Calculated properties

HSE06 gives cubic Cd₂Ta₂O₆Se (Fd-3m) a computed direct band gap of 5.00 eV and a computed Eg (with SOC) of 4.66 eV.

r2SCAN+rVV10 gives tetragonal NaAgRe₂O₈ (sodium silver rhenium oxide) (I-4) a volume per atom of 13.4 A^3/atom.

HSE06 predicts that rhombohedral KNbO₃ (potassium niobium oxide) (R-3) has a ΔEf of -2.60 eV/atom. In the lab, KNbO3 (orthorhombic perovskite, Amm2) shows a formation enthalpy of -1336 kJ/mol (powder, 298 K, oxide melt solution calorimetry with thermochemical cycle).

HSE06 predicts that Cs2TiOF4 (Pna21) has a computed direct band gap of 6.50 eV.